Computed values

Ni2Cu3 (C2/m), -4.5% biaxial strain in the (001) plane by DFT (PBEsol) => E_strain 42.61 meV atom⁻¹, mean in-plane stress σ∥ (positive = tensile) -14.29 GPa
CoAu2Cu (C2/m), under 12 GPa by SCAN => net magnetization 0.46 Bohr magnetons per atom
ordered SnSe0.5Te0.5 (R-3m) by DFT (PBEsol) (remark: without LO-TO splitting) => highest optical phonon frequency at Γ 127 cm^-1
hexagonal lanthanum chloride, biaxial ε∥ = +3.6%, (0001) plane by revPBE+D3(BJ) => average volume per atom 27.1 Å^3/atom
K2TaNbO6 (P4mm), biaxial ε∥ = -1.6%, (001) plane by DFT (PBE) => E_strain 7.217 meV atom⁻¹, mean in-plane stress σ∥ (positive = tensile) -5.127 GPa
Cd4Zn2Se3Te3 (Cm), -2.4% uniaxial strain along [010] by Stillinger-Weber (force field) => E_strain 3.148 meV atom⁻¹, uniaxial stress σ (positive in tension) -1.446 GPa
rhombohedral graphite (carbon) (R-3m), initial space group R-3m, form 1 by optB88-vdW => Voigt–Reuss–Hill shear modulus 111.5 GPa, aggregate Young's modulus Y (VRH) 270.1 GPa, total energy with respect to the diamond structure 29.36 meV atom⁻¹, Poisson's ratio (Hill) 0.211; vs measured: C (Fd-3m): shear modulus 535.1 GPa (single crystal, 0 K); C (diamond, Fd-3m): Young's modulus 1143 GPa (CVD), Poisson's ratio 0.07 (298 K)
ReMoS2Se2 (P3m1) by PBE+D3(BJ) => elastic constant C33 65.73 GPa, elastic constant C44 22.41 GPa, Poisson's ratio (Hill) 0.218